Computed values

formula & space group & case & functional & remark & result & lab value \\
\hline
CsO4Br & I41/amd & neutral O vacancy, 24-atom cell & HSE06 hybrid DFT & - & calculated largest energy gap near the Fermi level 5.053 eV; calculated gap between the highest occupied and lowest unoccupied levels 5.053 eV & - \\
In2Al3P5 & I-4m2 & neutral P vacancy (next to 2 Al and 2 In), 30-atom cell & HSE06 hybrid DFT & - & calculated largest energy gap near the Fermi level 1.302 eV; calculated gap between the highest occupied and lowest unoccupied levels 0.000 eV & - \\
GaAl$_{5}$As$_{6}$ & C222 & B at the Al position (BAl) (site 1 of 3), 1 in every 10 substituted & GW (G₀W₀@HSE06) & - & calculated largest energy gap near the Fermi level 1.873 eV; calculated gap between the highest occupied and lowest unoccupied levels 1.873 eV & - \\
β-tellurium trioxide & - & - & r²SCANh & - & calculated largest energy gap near the Fermi level 2.901 eV; calculated gap between the highest occupied and lowest unoccupied levels 2.901 eV & optical gap = 3.1 eV (at an unstated temperature, by diffuse reflectance) \\
Cd$_{7}$Se$_{6}$Te & R3m & - & HISS & - & calculated largest energy gap near the Fermi level 1.140 eV; calculated gap between the highest occupied and lowest unoccupied levels 1.140 eV & - \\
RbK4CuO2Se & P4/mmm & - & GGA-PBEsol & - & calculated largest energy gap near the Fermi level 1.112 eV; calculated gap between the highest occupied and lowest unoccupied levels 1.112 eV & - \\
BiO2 & C2/c & P substituting for Bi (6-fold site), 1 in 12 & TASK & - & calculated largest energy gap near the Fermi level 1.330 eV; calculated gap between the highest occupied and lowest unoccupied levels 1.330 eV & undoped BiO2 (C2/c): optical gap = 2.0 eV (at an unstated temperature) \\
zircon scandium vanadate & - & Ta at the vanadium position (Ta$_{\mathrm{V}}$), 1 in every 6 substituted & optB88-vdW & - & calculated largest energy gap near the Fermi level 2.728 eV; calculated gap between the highest occupied and lowest unoccupied levels 2.728 eV & undoped ScVO4 (I41/amd): optical gap = 3.49 eV (77 K, lowest band of the luminescence excitation spectrum) \\
Al$_{5}$Sb$_{3}$Te$_{3}$ & Pm & I at the Te position (ITe) (2-fold site), 1 in every 9 substituted & HSE06 hybrid DFT & - & calculated largest energy gap near the Fermi level 1.719 eV; calculated gap between the highest occupied and lowest unoccupied levels 0.000 eV & - \\
KO$_{2}$Cl & Cmcm & P at the O position (PO), 12.5% P doping & evGW0@r²SCAN & - & calculated largest energy gap near the Fermi level 3.472 eV; calculated gap between the highest occupied and lowest unoccupied levels 3.472 eV & - \\
Mg2CdHgTe4 & Amm2 & neutral Mg vacancy, 32-atom cell & DD-RSH-CAM & doubtful: a hybrid seldom loses a moment, so this one has probably kept a false state from its start & calculated largest energy gap near the Fermi level 1.400 eV; calculated gap between the highest occupied and lowest unoccupied levels 0.000 eV; net spin magnetic moment per cell 0.000 μB; maximum local spin moment 0.000 μB & - \\
orthorhombic barium indate & - & S at the O position (SO) (site 2 of 3), 1 in every 20 substituted & DD-RSH-CAM & - & calculated largest energy gap near the Fermi level 3.172 eV; calculated gap between the highest occupied and lowest unoccupied levels 3.172 eV & Ba2In2O5 (Ima2): optical gap = 2.94 eV (at an unstated temperature, by diffuse reflectance spectroscopy, on a polycrystal) \\
sodalite-type Mg$_{4}$P$_{6}$N$_{12}$S & - & Ag at the Mg position (AgMg), 25% Ag doping & r²SCAN+D3(BJ)-ATM & - & calculated largest energy gap near the Fermi level 4.564 eV; calculated gap between the highest occupied and lowest unoccupied levels 0.000 eV & - \\
wakefieldite (yttrium orthovanadate) & - & Lu at the vanadium position (Lu$_{\mathrm{V}}$), 1 in every 6 substituted & r2SCAN meta-GGA & - & calculated largest energy gap near the Fermi level 1.810 eV; calculated gap between the highest occupied and lowest unoccupied levels 0.792 eV & undoped YVO4 (I41/amd): optical gap = 4.0 eV (approximate absorption edge) \\
BaGa$_{4}$O$_{7}$ & Pmn2$_{1}$ & Ge at the Ga position (GeGa) (site 1 of 2), 12.5% Ge doping & GGA-PBEsol & - & calculated largest energy gap near the Fermi level 2.318 eV; calculated gap between the highest occupied and lowest unoccupied levels 0.000 eV & - \\
Li$_{2}$NbO$_{3}$ & C2/m & vanadium at the Nb position, 1 in every 6 substituted & optB88-vdW & - & calculated largest energy gap near the Fermi level 2.170 eV; calculated gap between the highest occupied and lowest unoccupied levels 0.190 eV & - \\